Calculated properties

When KIn2AcBr6 in R3 is calculated with r2SCAN+rVV10, the hole mass (in the ab plane) is 2.2 m_e and the hole mass (along c) is 25 m_e.

When LaMgAu2Al2 in P-3m1 is calculated with r2SCAN meta-GGA, the electrons per atom (filled shells, Al 3p) is 2.7 and the band centre from the Fermi level (filled shells, Al 3p) is -2.84 eV.

When ZrTiMoRh intermetallic in P4mm, No. 99 is calculated with r2SCAN meta-GGA, the quadrupole coupling size (Ti) is 1.19 MHz, the highest NQR line (Ti) is 0.256 MHz, the field gradient Vzz (Mo) is 8.89 ×10²¹ V/m², the field gradient's asymmetry (Mo) is 0.00, the quadrupole coupling size (Mo) is 4.73 MHz and the highest NQR line (Mo) is 1.42 MHz.

Experiment gives BaFeO3 (Pm-3m) a bulk modulus of 120 GPa (powder X-ray diffraction in a diamond-anvil cell to 50 GPa). We ran r2SCAN+U on cubic BaFeO3 and found that its log moment slope with log volume is 0.27 and its hydrostatic bulk modulus is 149 GPa.

We ran r2SCAN+U on Fe6OF11 in Amm2, No. 38 and found that its formation energy is -2.5 eV/atom.

We ran r2SCAN meta-GGA on KSF5 in Pnma and found that its volume is 15 Å³/atom.

We ran r2SCAN+rVV10 on Ba4Te3F2 in C2/m and found that its electrons per atom (filled shells, Ba 5p) is 6.0, its band centre from the valence band top (filled shells, Ba 5p) is -12.70 eV, its electrons per atom (filled shells, Te 5s) is 1.9, its band centre from the valence band top (filled shells, Te 5s) is -9.41 eV, its electrons per atom (filled shells, Te 5p) is 5.3 and its band centre from the valence band top (filled shells, Te 5p) is -1.10 eV.

When CaScMg2Au4 in R-3m is calculated with r2SCAN meta-GGA, the field gradient Vzz (Ca) is 0.00 ×10²¹ V/m², the field gradient Vzz (Sc) is -0.24 ×10²¹ V/m², the field gradient's asymmetry (Sc) is 0.00, the quadrupole coupling size (Sc) is 1.28 MHz, the highest NQR line (Sc) is 0.273 MHz and the field gradient Vzz (Mg) is 0.34 ×10²¹ V/m².